Within GGA-PBEsol, BaTaO3 (Pm-3m) is found to have a mean atomic volume of 13 Å^3/atom.
Within r2SCAN meta-GGA, Al2Ga2P2AsSb (C2) (1 + 1 superlattice) (remark: doubtful: it includes the strain energy of another functional's geometry) is found to have a formation energy of -0.5 eV/atom.
Within SevenNet-0 (machine-learned potential), rhombohedral lanthanum aluminum oxide is found to have a mean atomic volume of 11 Å^3/atom. In the lab, it shows a volume of 11.05 Å³/atom (diffraction).
Within GGA-PBEsol, rhombohedral MgCdAsI (R3m, No. 160) is found to have a D<sub>calc</sub> of 4.359 g/cm³, a mean nearest-neighbor separation of 2.631 Å, a lattice constant a of 4.461 Å, a c-axis lattice parameter of 22.45 Å and a mean Mg NN distance of 2.506 Å.
Within LAK, tetragonal HgAs<sub>2</sub> (I4<sub>1</sub>22, No. 98) (remark: doubtful: it includes the strain energy of another functional's geometry) is found to have a formation energy of 0.2 eV/atom.
SiGeN2O (Cm) (2 + 2 superlattice) was studied in GGA-PBE, where its mean atomic volume equals 13 Å^3/atom.
Within GGA-PBE, Cd3ZnTeSSe2 (Pm) (3 + 3 superlattice) (remark: doubtful: the cells may differ in a second way, such as a distortion that only some of them made, so their differences needn't come from the stated change) is found to have a hole eff. mass (directional harmonic avg.) of 0.264 m0.
A two-dimensional structure of Zn2AsBr was studied in PBE+D3(BJ), where its formation energy equals -0.3 eV/atom.